Calculated properties

crystal; case; functional; volume [Å³/atom]; observed
fluorite-type CoSi2; under biaxial strain of +0.8% in the (001) plane; GFN1-xTB (tight binding); 14; unstrained CoSi2 (Fm-3m): volume = 12.87 Å³/atom (diffraction)